PET-OMat-S (machine-learned potential) run on AsAlN2 [P3m1, trigonal] (remark: without LO-TO splitting) finished: maximum zone-center phonon frequency (no LO-TO splitting) = 843 cm^-1
PET-OMat-S (machine-learned potential) run on C11b WSi2 (remark: without LO-TO splitting) finished: maximum zone-center phonon frequency (no LO-TO splitting) = 434 cm^-1 [experiment: WSi2 (I4/mmm): highest zone-centre phonon 450 cm⁻¹ (film, Raman scattering)]
SevenNet-0 (machine-learned potential) run on In3Na5O4 [C2/m, monoclinic] (remark: without LO-TO splitting) finished: maximum zone-center phonon frequency (no LO-TO splitting) = 440 cm^-1
DFT-PBEsol run on PdMg3 [Pm-3m, cubic] (remark: without LO-TO splitting) finished: maximum zone-center phonon frequency (no LO-TO splitting) = 325 cm^-1
PET-OMat-S+D3(BJ) (machine-learned potential) run on MgI2 [R-3m, rhombohedral], +1.5% biaxial strain in the (0001) plane (remark: without LO-TO splitting) finished: maximum zone-center phonon frequency (no LO-TO splitting) = 258 cm^-1
PET-OMAD-S (machine-learned potential) run on In3Ga2ScN6 [P3m1, trigonal] (remark: without LO-TO splitting) finished: maximum zone-center phonon frequency (no LO-TO splitting) = 656 cm^-1
PET-OMat-S (machine-learned potential) run on Na3Hg [Fm-3m, cubic], at 6 GPa (remark: without LO-TO splitting) finished: maximum zone-center phonon frequency (no LO-TO splitting) = 189 cm^-1
DFT-PBEsol run on ordered Mg0.5Zn0.5O [R-3m, rhombohedral], -1% uniaxial strain along [11-20] (remark: without LO-TO splitting) finished: maximum zone-center phonon frequency (no LO-TO splitting) = 618 cm^-1